Computed values

Calculations on Ge1 O4 Ti1 (Pmmm) with r2SCAN yield a ΔE$_f$ of -2.6 eV/atom.
With revPBE+D3(BJ), we obtain for KAlGeO4 (P63) a m$_e$* of 0.48 m_0.
With PBEsol, we obtain for nickel disilicide (NiSi$_2$) (P-3m1) a density of states N(E) averaged over approximately E$_F$ ± 0.2 eV of 0.291 states/eV per atom and an average electron speed at the Fermi level of 9.777 10⁵ m/s.
Calculations on a neutral cobalt-site vacancy (V$_{Co}$) in Co1 Ge4 Ni1 (R-3m) (supercell size: 24 atoms, reference: pure elements) with PBE (remark: doubtful: it includes the strain energy of another functional's geometry) yield a defect formation energy of 0.9 eV.
With MACE-MPA-0 (machine-learned potential), we obtain for cubic double perovskite BYNO an average volume per atom of 16 Å³ per atom. When Ba2YNbO6 (Fm-3m) is measured, the volume is 14.99 Å³/atom (diffraction).
Calculations on a neutral arsenic antisite on the cadmium site (As$_{Cd}$) in As1 Cd2 P3 Sn2 (C2) (supercell of 32 atoms) with r2SCAN (remark: doubtful) yield a total spin moment per cell of 0.218 μ_B and a largest atomic spin magnetic moment of 0.036 μ_B.
With r2SCAN, we obtain for mercury incorporated on the thallium sublattice (Hg$_{Tl}$) in Li3 Te3 Tl1 (Pm-3m) (1 out of 4) (remark: doubtful: the average over energy may be far from the value at the Fermi level itself, and can even change the other way) a density of states N(E) averaged over approximately E$_F$ ± 0.4 eV of 0.359 states/eV per atom.
Calculations on the (100) surface of Cd5S2Se2Te (I-4m2) (6.5 Å film) with r2SCAN yield a γ$_{surf}$ of 0.4 J/m^2.
With rVV10, we obtain for an ultrathin sheet of Se1 Te1 W1 (P-3m1) (3 ML) (remark: doubtful) an ionisation energy of 4.9 eV.
With PBEsol, we obtain for the (001) face of tetragonal scheelite bismuth vanadate (5.8-Å-thick slab) an average nearest-neighbor distance of 1.810 Å, a film thickness (nucleus to nucleus) of 4.564 Å and a shortest interatomic distance of 1.652 Å.
With PBE, we obtain for Ag1 Li1 S1 (F-43m) a length of lattice vector a of 6.016 Å, a calculated density of 4.480 g/cm³, an average nearest-neighbor distance of 2.605 Å and an avg. distance from Ag to its 4 NNs of 2.605 Å.
With PBEsol, we obtain for the (010) face of Cl1 Cs1 F1 H1 (Ima2) (3.4-Å-thick slab) an E$_{vac}$ − E$_{CBM}$ of 1.5 eV.